Computed values

[optB88-vdW] CdCu2O3 [Pmmn]: cell volume per atom = 12.0 Å³ per atom
[PET-OMAD-S (machine-learned potential)] SiSe2 [I-42d], at 6 gigapascals: cell volume per atom = 21.0 Å³ per atom [experimental value: SiSe2 (Ibam) at ambient pressure: volume = 28.25 Å³/atom (diffraction)]
[r2SCAN] CrGa2S4 [P-3m1], -0.75% biaxial strain in the (0001) plane: N(E) within ~0.2 eV of EF = 0.502 states/eV per atom, DOS spin polarization near EF = 78.53 %, maximum atom-resolved spin moment = 3.633 μ_B
[r2SCAN+SOC] MgAgF4 [I4/mcm]: calculated energy band gap = 0.00 eV
[r2SCAN] HfNb3C4 [Pm-3m]: N(E) within ~0.2 eV of EF = 0.306 states/eV per atom
[HSE12s+SOC] Na3TeO3F3 [R3]: calculated Eg^dir = 4.961 eV
[r2SCAN] LiZnSb [F-43m]: cell volume per atom = 21.3 Å³ per atom
[PET-MAD-S 1.6 (machine-learned potential)] ZrW3O8 [P1] (remark: doubtful: the cell and its end members may not have kept one structure): mixing energy relative to ZrO2 and WO2 in the P21/c structure = 82.23 meV atom⁻¹